Computed values

crystal	space group	case	functional	remark	result	lab value
Hf1 In1 Ni1 Rh1	F-43m, cubic	-	SevenNet-0 (machine-learned potential)	-	C11 145.9 GPa; C12 153.7 GPa; C44 44.86 GPa	-
AlBN2	Pmn21	at 8 GPa	DD-RSH-CAM	-	computed energy band gap 6.52 eV	-
Ca5 P8	C2/m, monoclinic	-	LAK	doubtful: it includes the strain energy of another functional's geometry	heat of formation -1.04 eV/atom	-
Cu3 Ni3 Sn2	Fmmm, orthorhombic	biaxially strained by -3% in the (100) plane	HISS+SOC	-	mean atomic volume 13.1 Å³/atom	-
K2HfCl2I4	C2/m	-1.2% uniaxial strain along [001]	evGW@r2SCAN	-	computed energy band gap 4.98 eV	-
beta-PbO2	P42/mnm	+0.75% uniaxial strain along [100]	B3LYP	-	mean atomic volume 14.5 Å³/atom	unstrained PbO2 (P42/mnm): volume 13.87 Å³/atom (diffraction)
Ga1 In1 Se6 Zn3	R3m, rhombohedral	-	MACE-MPA-0 (machine-learned potential)	-	C11 60.11 GPa; C12 34.12 GPa; C13 1.71 GPa; C33 14.95 GPa; C44 -10.02 GPa	-
Ga4 Ge3 Si1 Te4	Cm, monoclinic	-	r2SCAN+rVV10	doubtful	conduction-band effective mass 0.23 m₀	-
As1 Cl1 Se1	P3m1, trigonal	2 GPa	HSE06+D3	-	a 3.654 Å; c lattice constant 5.855 Å; density 4.644 g/cm3; mean nearest-neighbour (NN) spacing 2.596 Å; distance from selenium to the closest atom in its first coordination shell 2.553 Å; longest Se–X distance (X = first-shell neighbor) 2.553 Å	-
Ag1 Cu1 Ge1 Te4 Zn1	I-4, tetragonal	-	HSE06 hybrid DFT	-	heat of formation -0.28 eV/atom	-
Ga2 Ni1 Se4	I-4, tetragonal	-	DFT-LDA	-	electronic density of states near the Fermi level (within about 0.2 eV) 0.689 states/eV per atom; spin polarization near E_F -25.15 %; largest local spin magnetic moment μ_spin 0.734 μ_B	-
Bi1 Cl6 Mg1 Tl1	P312, trigonal	-	DFT (PBEsol)	-	static dielectric constant 10.6	-
MgSc2Zr	P4/mmm	-	r2SCAN meta-GGA	-	electronic density of states near the Fermi level (within about 0.2 eV) 1.012 states/eV per atom; mean carrier speed at the Fermi energy 2.462 10⁵ m/s; isotropically averaged Drude plasma energy 2.969 eV; intraband plasma frequency ω_p (E ∥ ab) 3.419 eV; free-carrier plasma energy in the c direction 1.750 eV; directionally averaged resistivity–mean free path product 19.00 10⁻¹⁶ Ω m²	-
Hf2 Si1	I4/mcm, tetragonal	-	DFT (PBEsol)	-	electronic density of states near the Fermi level (within about 0.2 eV) 0.413 states/eV per atom	-
Br2 Fr1 Na2 O1 Rb1	I4mm, tetragonal	-	PET-MAD-S 1.6+D3(BJ) (machine-learned potential)	-	bulk modulus 15 GPa	-
Fe1 W5	P4/mmm, tetragonal	-	r2SCAN meta-GGA	-	heat of formation 0.11 eV/atom	-
As1 Be1 Li1	P4/nmm, tetragonal	biaxially strained by +3% in the (100) plane	DFT (PBEsol)	-	c lattice constant 6.337 Å; density 3.362 g/cm3; mean nearest-neighbour (NN) spacing 2.457 Å; distance from arsenic to the closest atom in its first coordination shell 2.314 Å; longest As–X distance (X = first-shell neighbor) 2.368 Å; out-of-plane strain normal to (100) -0.468 %	unstrained As1 Be1 Li1 (ZrSiS type, P4/nmm): a = 3.749, c = 6.219 Å (single crystal, X-ray diffraction), density 3.41 g/cm³ (single crystal)
H4 Na4 S3 Te1	Cm, monoclinic	-	HSE06 hybrid DFT	-	d_avg (Na site to first-shell neighbours) 2.869 Å	-
Al4 N1 Sb3	I-42m, tetragonal	+1.5% axial strain in the [110] direction	r2SCAN meta-GGA	-	lowest ω_opt(Γ) (< 0 if imaginary) 90.83 cm⁻¹	-
Ca1 In4 O8 Sr1	F-43m, cubic	-	r2SCAN meta-GGA	doubtful	direction-averaged hole mass m_h (harmonic mean) 2.050 m₀	-
wurtzite CdS	P63mc, hexagonal	-	r2SCAN meta-GGA	-	a 4.164 Å; c lattice constant 6.765 Å; density 4.723 g/cm3; mean nearest-neighbour (NN) spacing 2.544 Å; distance from cadmium to the closest atom in its first coordination shell 2.544 Å; longest Cd–X distance (X = first-shell neighbor) 2.550 Å	a = 5.83 Å, density 4.8 g/cm³ (hexagonal)
As1 Ga1 In1 N1	P3m1, trigonal	-	PET-OMat-S (machine-learned potential)	-	mean atomic volume 19.7 Å³/atom	-
moganite (SiO2)	-	biaxially strained by +1% in the (010) plane	non-SCC DFTB (tight binding)	-	mean atomic volume 12.9 Å³/atom	unstrained SiO2 (C2/c): volume 12.67 Å³/atom (298 K, diffraction)
chalcopyrite AgAlS2	I-42d, tetragonal	1.5 GPa	AM05	without LO-TO splitting	highest-frequency Γ mode without LO–TO splitting 443 cm⁻¹	-
Ag2 Hg1 S3 Si1 Te1	Cm, monoclinic	-	optB86b-vdW	-	mean atomic volume 24.0 Å³/atom	-
Ag1 Na2 P1	Cmcm, orthorhombic	-	DFT (PBEsol)	doubtful	static dielectric constant 19.7	-
Ag2 Ga1 In1 Sr1	Imm2, orthorhombic	-	HSE06 hybrid DFT	-	computed energy band gap 0.00 eV	-
LaCuGe2Si	I4mm	-	DFT (PBEsol)	-	lowest ω_opt(Γ) (< 0 if imaginary) 93.60 cm⁻¹; phonon-limited in-plane resistivity ρ_ab at 300 K 12.71 uOhm cm; e-ph resistivity at 300 K (I ∥ c) 56.26 uOhm cm; total EPC strength λ 0.462; mean free path l_e of conduction electrons at 300 K 8.680 nm	-
Co2 Si1	Fm-3m, cubic	-	optB86b-vdW	-	mean atomic volume 12.0 Å³/atom	Co2 Si1 (Pnma): volume 10.89 Å³/atom (diffraction)
Pd2AuIn	P4/mmm	-	rev-vdW-DF2	doubtful	mean carrier speed at the Fermi energy 5.317 10⁵ m/s	-
Ag3 Pt1	Pm-3m, cubic	biaxially strained by +2% in the (111) plane	mBEEF	-	mean atomic volume 16.8 Å³/atom	-
CsRb2KI4	Cmmm	-	HSE06 hybrid DFT	-	heat of formation -1.71 eV/atom	-